First-principles data

Calculations on NaSbO₂ (sodium antimonite) (C2/c) with PBEsol+D3 yield a calculated direct band gap of 1.268 eV. With DFT (PBEsol), we obtain for Ag₃Al₅ (Cm) a lowest zone-center optical phonon frequency (negative if imaginary) of 75.51 1/cm. Calculations on wurtzite zinc telluride (-0.8% biaxial strain in the (10-10) plane) with hybrid DFT (HSE06) yield a calculated E_gap of 2.22 eV. In experiments on ZnTe (P63mc), the band gap is 2.3 eV (nanostructure, micro-photoluminescence of single nanowires at room temperature). With DFT (PBEsol), we obtain for LiTaOsSn (F4̄3m) (remark: without LO-TO splitting) a highest phonon wavenumber at q = 0 (without LO–TO splitting) of 422 1/cm. With hybrid DFT (HSE06), we obtain for Cd₆BeS₃Te₄ (R3m) (at 4 GPa) an average volume per atom of 27.1 Å³ per atom. With hybrid DFT (HSE06), we obtain for La2GaAl2Sn (P-6m2) a calculated E_gap of 0.00 eV. Calculations on Zr₄MoGa (P4/mcc) with r²SCAN+rVV10 yield a density of states within about 0.4 eV of the Fermi energy of 0.989 states/eV per atom. Calculations on ordered IrNiGe₁.₅Si₀.₅ (Pm) (+3% biaxial strain in the (010) plane) with WC yield a density of states within about 0.2 eV of the Fermi energy of 0.405 states/eV per atom. Calculations on MoRhCoCu (F4̄3m) with hybrid DFT (HSE06) (remark: not the ground state) yield a lowest zone-center optical phonon frequency (negative if imaginary) of 159.2 1/cm. With r²SCAN0, we obtain for C₈H₁₄O₄ (P1) (+1% biaxial strain in the (010) plane, other dimensions held) a calculated E_gap of 7.90 eV. Calculations on CuNbO₃ (C2/m) (+1.5% uniaxial strain along [001], other dimensions held) with DFT-LDA yield a calculated direct band gap of 1.160 eV. Experimentally, unstrained CuNbO3 (C2/m) has a smallest direct gap of 2.09 eV (powder, diffuse reflectance). Calculations on Pb2CdSnS4 (R-3m) with BEEF-vdW yield a mh* (harmonic average over directions) of 0.366 m_e. With MS0, we obtain for Lu₂Zr₂S₇ (Fd3̄m) (on the lattice of La2Zr2S7) a calculated direct band gap of 1.151 eV. With DFT (PBEsol), we obtain for Sr₂UMgO₆ (Fm3̄m) (remark: without LO-TO splitting) a highest phonon wavenumber at q = 0 (without LO–TO splitting) of 797 1/cm. Calculations on ordered NbSe₀.₇₅S₁.₂₅ (Cm) (Cm order with 50% unlike pairs) with DFT (r2SCAN) yield a density of states within about 0.4 eV of the Fermi energy of 0.521 states/eV per atom. Calculations on Ba₃WO₆ (tribarium tungstate) (Fm3̄m) (at 5 GPa) with DFT (r2SCAN) yield an average volume per atom of 16.7 Å³ per atom.